First-principles data

Crystal, Space group, Case, Functional, Remark, Result, experiment
cubic Be2C, No. 225, -, PBEsol, -, bulk modulus K 206 GPa, -
Sr2AlNbO6, Fm-3m, "Se substituting for Al, 1 in 4", HSE06, -, theoretical largest energy gap near the Fermi level 3.203 eV; theoretical E_LUMO − E_HOMO 0.000 eV; largest on-site spin moment 0.215 μB, -
Ta2WMo6, -, "(100) film, about 12 Å thick (on the ordered crystal's own axes), with Ti for the outermost Mo", HISS+SOC, -, work function Φ 3.7 eV, -
rhombohedral Ni2CuAl4, No. 160, -, PET-OMat-S (machine-learned potential), -, cell volume per atom 14 Å^3/atom, -
xifengite (Fe5Si3), -, "Li_Si center, 1 in 12", PBEsol+DMFT, -, largest paramagnetic-state d-shell local moment at long times 1.588 μB; max. instantaneous d moment 2.248 μB, -
monoclinic Li3Lu3Se5S, No. 8, -, HSE06, -, formation energy from the elements -1.9 eV per atom, -
CaGe3, I4/mmm, -, LDA, doubtful, DOS near EF (about ±0.4 eV) 0.414 states/eV per atom, -
tetragonal Na2CdSiSe4(1 0 0), No. 82, 16.7 Å film, HSEsol, -, E_vac − E_CBM 3.5 eV, -
trigonal Ta4Al2CN, No. 164, -, PBEsol, -, DOS near EF (about ±0.4 eV) 0.310 states/eV per atom, -
tetragonal CaMgIn(1 0 0), No. 129, 4.4 Å film, r2SCAN, -, E_surf 0.8 J/m^2, -
tetragonal Sr2Pd3InSn4, No. 115, "neutral Pd_Sn center (site 3 of 3), 30-atom cell, from the pure elements", PBEsol, -, defect formation enthalpy ΔHf 0.7 eV, -
orthorhombic MgSc6Ir5, No. 71, -, PBEsol, -, "DOS near EF (about ±0.4 eV) 0.369 states/eV per atom; isotropic shear modulus μ (Hill approximation) 69.07 GPa; Hill Young's modulus EH 180.1 GPa; Poisson's ratio νH in the Hill approximation 0.304; speed of sound (longitudinal, polycrystalline) 4.861 km s⁻¹; speed of sound (shear waves, polycrystal) 2.581 km s⁻¹", -
InTeS2, R-3m, -, SevenNet-l3i5 (machine-learned potential), -, cell volume per atom 26 Å^3/atom, -
ScNi, -, "(110) film, about 9 Å thick, with Cu for the outermost Ni", PBEsol, -, DOS near EF (about ±0.2 eV) 0.959 states/eV per atom, -
tetragonal GeSe2, No. 122, -, HSE06, -, length of lattice vector a 6.012 Å; c-axis length 9.520 Å, "a = 5.731, c = 9.691 Å (powder X-ray diffraction)"
trigonal ordered GaTe0.125Se0.75S0.125, No. 156, "neutral V_Se center (site 3 of 6), 48-atom cell", HSE06+D3(BJ), -, theoretical largest energy gap near the Fermi level 0.605 eV; theoretical E_LUMO − E_HOMO 0.605 eV, -
monoclinic Ta10W(0 0 1), No. 12, 12.3 Å film, PBEsol, -, work function Φ 4.0 eV, -
trigonal KIrS2(11-20), No. 164, 7.3 Å film, HSE06, -, E_vac − E_CBM 2.6 eV, -
La2Zn4GaAl3, P-4m2, "neutral Ga-on-Zn antisite (site 3 of 3), 30-atom cell, from the pure elements", HSE06, doubtful: it includes the strain energy of another functional's geometry, defect formation enthalpy ΔHf -0.3 eV, -
Rb2Cu2ZrS4, C2/m, "(010) surface, 3.8 Å film", LDA, doubtful: it includes the strain energy of another functional's geometry, E_surf 0.4 J/m^2, -
cubic ordered NaBr0.25I0.75, No. 221, "S_I center, 1 in 12", r2SCAN, -, length of lattice vector a 6.303 Å; ⟨d⟩ from the doped site to its 6 NNs 3.028 Å; per-atom volume change ΔV/V0 -1.724 %, -
SrCaLaFe3O9, P3m1, -, BEEF-vdW, -, cell volume per atom 11 Å^3/atom, -
tetragonal TiPd6Bi, No. 123, "neutral V_Bi center, 32-atom cell, from the pure elements", r2SCAN+D3(BJ)-ATM, -, defect formation enthalpy ΔHf 1.4 eV, -
hexagonal Pt3Sn(0001), No. 194, 9.2 Å film, r2SCAN+D3(BJ)+SOC, -, DOS near EF (about ±0.2 eV) 0.640 states/eV per atom, -
LaRu2B2, -, "(010) film, about 9 Å thick", PBEsol, -, length of lattice vector a 5.981 Å; lattice constant b 5.981 Å; nearest-neighbor distance averaged over all atoms 2.199 Å; height difference Δz between the highest and lowest atoms 7.521 Å, -
trigonal In2GaN3(10-10), No. 164, 11.1 Å film, PBEsol, -, work function Φ 5.1 eV, -
K4IBrCl2F4, Amm2, -, HSE06, -, formation energy referenced to the I4mm phases of K2BrClF2 and K2IClF2 -2.561 meV per atom, -
A15 V3Ge, Pm-3n, "As substituting for V, 1 in 24", HISS, -, DOS near EF (about ±0.4 eV) 0.461 states/eV per atom, -
tetragonal Ni4AgAl5, No. 123, -, PET-OMat-S (machine-learned potential), -, formation energy from the elements -0.5 eV per atom, -
orthorhombic ordered Sn0.125Ge0.625Si0.25, No. 38, "As_Si center, 1 in 8", HSE06, -, theoretical E_LUMO − E_HOMO 0.000 eV, -
monoclinic Sr2Au6AgZn, No. 12, "neutral V_Au center (site 2 of 2), 30-atom cell, from the pure elements", HSE06, doubtful: it includes the strain energy of another functional's geometry, defect formation enthalpy ΔHf 0.9 eV, -
trigonal In4GaAlN6, No. 143, "neutral V_N center (next to 1 Ga and 3 In), 36-atom cell", r2SCAN, -, theoretical largest energy gap near the Fermi level 1.621 eV; theoretical E_LUMO − E_HOMO 0.000 eV, -